Calculated properties

With GGA-PBEsol, we obtain for Cs6BiSbSe6 (R3m) (in the unit cell of Cs6BiSbTe6) a median of the optical transition energies of 4.860 eV.

With HSE06, we obtain for HfPd (P4/nmm) a V/N of 18.3 Å3/atom.

Calculations on KInBiH (P3m1) with rev-vdW-DF2 yield an E_form of -0.23 eV atom⁻¹.

Calculations on Mg5ZnSe3Te3 (P3m1) (+1.5% biaxial strain in the (11-20) plane, other dimensions held) with GGA-PBEsol yield a theoretical band gap of 1.47 eV.

Calculations on Cd4N3 (I4/mmm) with GGA-PBEsol yield a density of 8.000 g/cm3, a ⟨dNN⟩ of 2.326 Å, a lattice parameter a of 4.651 Å, a unit-cell parameter c of 9.436 Å and a mean first-shell distance at the Cd site of 2.333 Å.

Calculations on HfSn2PtS8 (P3m1) with r²SCAN+rVV10 yield a direction-averaged hole mass mh (harmonic mean) of 2.095 mₑ and a median of the optical transition energies of 4.787 eV.

Calculations on Sr2HFBr2 (P-4m2) with GGA-PBEsol yield a static εr of 9.3.

Calculations on VRe7 (P4/mmm) (on the lattice of VW7) with TPSS yield an electronic density of states near the Fermi level (within about 0.2 eV) of 0.978 states/eV per atom.

Calculations on Mg2Ni (Fm-3m) with CHGNet 0.3.0 (machine-learned potential) yield a Voigt–Reuss–Hill shear modulus of 16.29 GPa, a polycrystalline Young's modulus (Hill) of 44.01 GPa, an elastic stiffness c11 of 84.83 GPa, an elastic stiffness c12 of 31.18 GPa, an elastic stiffness c44 of 11.53 GPa and a ν_VRH of 0.350.

Calculations on Al2B2PAs3 (Cm) with PET-OMat-S (machine-learned potential) (remark: without LO-TO splitting) yield a top zone-centre optical mode of 629 1/cm.

With r²SCAN, we obtain for K3Ag2AuAs2 (C2/m) (biaxial ε∥ = -2.4%, (001) plane) a direction-averaged hole mass mh (harmonic mean) of 0.397 mₑ, an elastic strain energy of 5.103 meV/atom and an average of the two in-plane principal stresses (tension taken as positive) of -1.278 GPa.

Calculations on LaTaO4 (I41/a) (at a pressure of 10 GPa) with GGA-PBEsol yield a V/N of 12.8 Å3/atom. Experimentally, LaTaO4 (Cmc21) at ambient pressure has a volume of 13.61 Å³/atom (diffraction).